Calculated properties

Within DFT-PBEsol, β-Si3N4 (biaxial ε_∥ = +3.6%, (0001) plane) is found to have a calculated bandgap of 3.75 eV. Measurements on unstrained Si3N4 (amorphous) find a band gap of 5.0 eV (stoichiometric). Within DFT-PBEsol, Al8NiCuMo2 (space group P4/mmm, No. 123) (biaxial ε_∥ = -1.2%, (100) plane) is found to have a near-Fermi-level density of states (DOS, window half-width ≈ 0.4 eV) of 0.202 states/eV per atom, an energy relative to the unstrained structure of 3.387 meV/atom and an avg. in-plane stress (+ = tension) of -2.599 GPa. Within MACE-MPA-0 (machine-learned potential), NiCoRuSi6 (space group P3m1, No. 156) (under 4.5 GPa pressure) is found to have an average volume per atom of 13.5 Å³ per atom. Within PW91, cubic perovskite FeBiO3 is found to have a total magnetic moment per atom of 0.53 μ_B/atom. In the lab, FeBiO3 (perovskite) shows a saturation moment per atom of 0.01 μB (in a saturating field, 5 K, weak ferromagnetism of canted antiferromagnet, epitaxial film, SQUID magnetometry). MoB2 (space group P63/mmc, No. 194) (under 8 GPa pressure) was studied in DFT-PBEsol, where its average volume per atom equals 8.8 Å³ per atom. In the lab, MoB2 (P6/mmm) at ambient pressure shows a volume of 8.27 Å³/atom (diffraction). Within DFT (LDA), Co3IrSi4 (space group Pm, No. 6) (remark: doubtful: it includes the strain energy of another functional's geometry) is found to have an E_f of -0.66 eV per atom. NbTaRuO6 (space group C2/m, No. 12) was studied in DFT-PBEsol, where its crystal density equals 7.700 g/cm^3, its mean nearest-neighbour (NN) spacing equals 1.983 Å, its lattice parameter a equals 8.984 Å, its lattice constant b equals 6.726 Å, its cell length c equals 7.389 Å and its β (conventional cell) equals 114.5 °. ordered Hg0.5Zn0.5Se (space group P3m1, No. 156) was studied in DFT-r2SCAN, where its lowest ω_opt(Γ) (< 0 if imaginary) equals 30.31 cm-1. Within SevenNet-l3i5+D3(BJ) (machine-learned potential), P2O3 (space group Fd-3m, No. 227) is found to have an arithmetic mean of the Voigt and Reuss shear moduli of 4.21 GPa, an E_Hill of 10.64 GPa, a second-order elastic constant C11 of 11.12 GPa, a second-order elastic constant C12 of 5.75 GPa, a second-order elastic constant C44 of 5.68 GPa and a Voigt-Reuss-Hill Poisson ratio ν_VRH of 0.265. Nb2LiAgO6 (space group R3, No. 146) (lattice parameters set to NaLiNb2O6 values) was studied in mBJ (remark: doubtful), where its reciprocal of the direction-averaged inverse hole effective mass equals 2.564 m₀. Ag4FCl3 (space group P4/mmm, No. 123) (biaxial ε_∥ = -1%, (110) plane) was studied in GFN1-xTB (tight binding), where its effective mass of electrons equals 0.86 m₀. Within GFN1-xTB (tight binding), ordered Sn0.2Si0.3Ge0.5 (space group Imm2, No. 44) is found to have an arithmetic mean of the Voigt and Reuss shear moduli of 32.20 GPa, an E_Hill of 84.27 GPa, a Voigt-Reuss-Hill Poisson ratio ν_VRH of 0.308, a H_V (empirical estimate) of 4.863 GPa, an aggregate compressional wave velocity V_P of 5.027 km s⁻¹ and a transverse acoustic velocity v_T in polycrystalline form of 2.646 km s⁻¹. SnPb3SeTe3 (space group P4/mmm, No. 123) was studied in SCAN, where its E_f equals -0.39 eV per atom. Within PET-OMAD-S (machine-learned potential), TaCu3Se4 (space group P-43m, No. 215) is found to have an average volume per atom of 21.9 Å³ per atom. A nanosheet of ordered AsSeBr0.25Cl0.25I0.5 (uniaxially strained by +0.75% along a shortest lattice vector) was studied in DFT-PBE (remark: doubtful: the k-points may have missed a band edge, or a crossing of bands), where its EA equals 4.07 eV. Within DFT-PBE, DyMnSi (space group Pnma) (remark: doubtful) is found to have a near-Fermi-level density of states (DOS, window half-width ≈ 0.4 eV) of 1.954 states/eV per atom and a spin polarization around the Fermi energy of -72.03 %. ordered Mg0.5Cd0.5S (space group P3m1, No. 156) was studied in DFT (LDA), where its average volume per atom equals 22.9 Å³ per atom. Within DFT-PBEsol, NiCuIn2 (space group P2/m) is found to have an average volume per atom of 17.3 Å³ per atom. Within DFT-HSE06, Al3B5As8 (space group Pmm2, No. 25) is found to have a calculated bandgap of 1.09 eV. ordered Zr0.5Ti0.5SnTe4 (space group P2/m, No. 10) (biaxial ε_∥ = +0.8%, (100) plane) was studied in PBE+D3(BJ), where its average volume per atom equals 29.6 Å³ per atom. Within GW (G0W0 from PBEsol), GaAl2P3 (space group I-4m2) is found to have a calculated bandgap of 2.22 eV. Cd4As2Se (space group P-6m2, No. 187) was studied in DFT-r2SCAN, where its lattice parameter a equals 4.568 Å, its cell length c equals 11.45 Å, its crystal density equals 5.444 g/cm^3 and its mean nearest-neighbour (NN) spacing equals 2.585 Å. Pt3IrGeSi3 (space group Pm, No. 6) was studied in DFT-PBE, where its near-Fermi-level density of states (DOS, window half-width ≈ 0.2 eV) equals 0.259 states/eV per atom. Within DFT-PBE, Y4GaN5 (space group R3m, No. 160) is found to have a crystal density of 4.800 g/cm^3, a mean nearest-neighbour (NN) spacing of 2.186 Å, a lattice parameter a of 3.647 Å, a cell length c of 44.62 Å and an average distance from the Y site to its 4 nearest neighbors of 2.260 Å. A sheet of MoS2 (+1.2% biaxial strain in its plane) was studied in PET-OMat-S (machine-learned potential), where its lowest ω_opt(Γ) (< 0 if imaginary) equals 269.9 cm-1. Within DFT-PBE, cubic TaC (biaxial ε_∥ = -1%, (001) plane) is found to have a lowest ω_opt(Γ) (< 0 if imaginary) of 527.4 cm-1. Within DFT-PBEsol, CuCoSi2 (space group Pmc21, No. 26) (biaxial ε_∥ = +1.5%, (001) plane) is found to have a lattice parameter a of 3.373 Å, a lattice constant b of 5.742 Å, a cell length c of 5.112 Å, a crystal density of 5.993 g/cm^3, a mean nearest-neighbour (NN) spacing of 2.284 Å and a shortest Co–neighbor distance in the first coordination shell of 2.248 Å. Within SevenNet-l3i5 (machine-learned potential), Cu2Pt (space group P-3m1, No. 164) is found to have an E_f of -0.10 eV per atom. A nanosheet of GaTe was studied in DFT (LDA), where its effective mass of electrons equals 0.26 m₀. Within DFT-PBE, Zr2LaKO6 (space group Pmma, No. 51) (biaxial ε_∥ = +1.5%, (001) plane) (remark: doubtful) is found to have an effective mass of electrons of 0.73 m₀. AuCuSn8 (space group C222) (+1.5% shear strain between [100] and [001]) was studied in PBEsol+SOC (remark: doubtful), where its near-Fermi-level density of states (DOS, window half-width ≈ 0.2 eV) equals 0.452 states/eV per atom. PdFe3N (space group Pm-3m, No. 221) was studied in DFT-PBE, where its lattice parameter a equals 3.858 Å, its crystal density equals 8.326 g/cm^3, its mean nearest-neighbour (NN) spacing equals 2.089 Å, its shortest N–neighbor distance in the first coordination shell equals 1.929 Å and its largest N–ligand distance in the first coordination shell equals 1.929 Å. In experiments on it, a = 3.866 Å (perovskite-like, M on 1a corner site).